| Formula | Symmetry | System | Functional | Remark | Result | measured |
|---|---|---|---|---|---|---|
| wurtzite GaAs | P63mc | - | HISS | - | calculated maximum gap around the Fermi energy 1.730 eV; calculated E$_{gap}$ (HOMO-LUMO) 1.730 eV | GaAs (phase not stated): band gap = 1.4 eV (direct, absorption edge) |
| SnSrP$_{2}$O$_{8}$ | P$\bar{3}$ | neutral interstitial hydrogen atom, cell size N$_{atoms}$ = 36 | GW (G0W0@r2SCAN) | - | calculated maximum gap around the Fermi energy 2.979 eV; calculated E$_{gap}$ (HOMO-LUMO) 2.430 eV | undoped SnSrP2O8 (phase not stated): optical gap = 3.76 eV (UV absorption edge, UV-Vis absorption) |
| Al$_{2}$Ir$_{2}$Fe$_{2}$TiZr | P$\bar{4}$m2 | - | HSE06 | - | calculated maximum gap around the Fermi energy 1.624 eV; calculated E$_{gap}$ (HOMO-LUMO) 1.624 eV | - |
| Cd$_{8}$Se$_{7}$Te | Pm | - | optB88-vdW | - | calculated maximum gap around the Fermi energy 0.463 eV; calculated E$_{gap}$ (HOMO-LUMO) 0.463 eV | - |
| Zn$_{6}$MgS$_{7}$ | R3m | nitrogen dopant on a sulfur site (site 7 of 7), 1 out of 21 | PBEsol | - | calculated maximum gap around the Fermi energy 2.141 eV; calculated E$_{gap}$ (HOMO-LUMO) 0.000 eV | - |
| AlGa$_{5}$As$_{2}$Sb$_{4}$ | Cm | neutral gallium-site vacancy (site 5 of 5), cell size N$_{atoms}$ = 36 | mTASK | - | calculated maximum gap around the Fermi energy 0.429 eV; calculated E$_{gap}$ (HOMO-LUMO) 0.000 eV | - |
| LaOH | F-43m | neutral Li interstitial, 24-atom cell | r2SCAN+rVV10 | - | calculated maximum gap around the Fermi energy 3.121 eV; calculated E$_{gap}$ (HOMO-LUMO) 0.000 eV | - |
| Nb$_{2}$LuLaO$_{8}$ | P2 | neutral oxygen-site vacancy (site 2 of 4), cell size N$_{atoms}$ = 24 | r2SCAN | - | calculated maximum gap around the Fermi energy 2.440 eV; calculated E$_{gap}$ (HOMO-LUMO) 1.164 eV | - |
| ZrSSe | P6$_{3}$mc | neutral interstitial oxygen atom, cell size N$_{atoms}$ = 24 | v2-sregTM | - | calculated maximum gap around the Fermi energy 0.893 eV; calculated E$_{gap}$ (HOMO-LUMO) 0.893 eV | undoped ZrSSe (alloy, P-3m1): band gap = 1.32 eV (optical absorption) |
| GaNaK$_{2}$I$_{4}$ | P2/m | - | HSE06 | - | calculated maximum gap around the Fermi energy 3.848 eV; calculated E$_{gap}$ (HOMO-LUMO) 3.848 eV | - |
| Mg$_{2}$GeO$_{4}$ | Fd$\bar{3}$m | silver dopant on a magnesium site, 1 out of 16 | r2SCAN | - | calculated maximum gap around the Fermi energy 2.326 eV; calculated E$_{gap}$ (HOMO-LUMO) 0.000 eV | Mg2GeO4 (spinel, Fd-3m): optical gap = 5.1 eV (film, spectroscopic ellipsometry) |
| V3SnO8 | P1 | - | HSE06 | - | calculated maximum gap around the Fermi energy 2.004 eV; calculated E$_{gap}$ (HOMO-LUMO) 2.004 eV; maximum site-projected spin moment 0.882 Bohr magnetons | - |
| InTeI | C2/m | sulfur dopant on an iodine site, 1 out of 12 | HSE06+D3(BJ) | - | calculated maximum gap around the Fermi energy 1.138 eV; calculated E$_{gap}$ (HOMO-LUMO) 0.751 eV; total spin magnetic moment of the cell 1 Bohr magnetons; maximum site-projected spin moment 0.496 Bohr magnetons | - |
| InBiAg$_{2}$S$_{4}$ | Pmn2$_{1}$ | mercury dopant on an indium site, 1 out of 4 | PBEsol | - | calculated maximum gap around the Fermi energy 1.123 eV; calculated E$_{gap}$ (HOMO-LUMO) 0.000 eV | - |
| chalcopyrite AgAlS2 | I-42d | Y substituting for Ag, 1 in 10 | HSE06 | doubtful: the moment doesn't fit the electron count, so bands are partly filled on this k-mesh | calculated maximum gap around the Fermi energy 2.904 eV; calculated E$_{gap}$ (HOMO-LUMO) 0.000 eV; total spin magnetic moment of the cell 1.5 Bohr magnetons; maximum site-projected spin moment 0.600 Bohr magnetons | undoped AgAlS2 (I-42d): band gap = 3.13 eV (single crystal, room-temperature gap) |
| MgTa2O6 | P42/mnm | Ge substituting for O (site 1 of 2), 1 in 24 | DSH | - | calculated maximum gap around the Fermi energy 2.808 eV; calculated E$_{gap}$ (HOMO-LUMO) 1.990 eV | MgTa2O6 (P42/mnm): optical gap = 4.28 eV (at an unstated temperature, from the absorption edge in transmission, on a single crystal) |
| Bi$_{2}$Mn$_{2}$Ca | P$\bar{3}$m1 | - | r2SCANh | - | calculated maximum gap around the Fermi energy 1.062 eV; calculated E$_{gap}$ (HOMO-LUMO) 1.062 eV; maximum site-projected spin moment 4.559 Bohr magnetons | ordered moment = 3.85 μB (trigonal CaAl2Si2-type, for Mn, neutron diffraction) |
| TiIn$_{2}$F$_{6}$ | C2/m | oxygen dopant on a fluorine site (site 1 of 2), 1 out of 18 | HISS | doubtful | calculated maximum gap around the Fermi energy 1.207 eV | - |
| In4AlP4As | I-4m2 | Zn substituting for In (next to 4 P), 12.5% Zn | PBEsol | - | calculated maximum gap around the Fermi energy 0.795 eV; calculated E$_{gap}$ (HOMO-LUMO) 0.000 eV | - |
| Ti$_{3}$La$_{4}$O$_{12}$ | R$\bar{3}$ | hafnium dopant on a titanium site (site 2 of 2), 1 out of 6 | r2SCAN | - | calculated maximum gap around the Fermi energy 3.438 eV; calculated E$_{gap}$ (HOMO-LUMO) 3.438 eV | Ti3La4O12 (R-3): optical gap = 3.9 eV (at an unstated temperature, from a diffuse-reflectance Tauc plot, on a powder) |
| SiO2 | C2 | V substituting for Si (site 4 of 4), 25% V | LDA | - | calculated maximum gap around the Fermi energy 3.281 eV; calculated E$_{gap}$ (HOMO-LUMO) 0.000 eV | undoped SiO2 (phase not stated): band gap = 9.0 eV (indirect) |
| HgK$_{2}$Rb$_{2}$P$_{2}$ | R$\bar{3}$m | sulfur dopant on a phosphorus site, 1 out of 8 | HSE06 | - | calculated maximum gap around the Fermi energy 0.940 eV; maximum site-projected spin moment 0.019 Bohr magnetons | - |
| KInCl3 | R3 | Br substituting for Cl (site 2 of 2), 8.33% Br | r2SCAN+SOC | - | calculated maximum gap around the Fermi energy 2.385 eV; calculated E$_{gap}$ (HOMO-LUMO) 2.385 eV | - |
| ZnO | F-43m | Cd substituting for Zn, 1 in 16 | r2SCAN0 | - | calculated maximum gap around the Fermi energy 3.271 eV; calculated E$_{gap}$ (HOMO-LUMO) 3.271 eV | undoped ZnO (zinc blende, F-43m): band gap = 3.27 eV |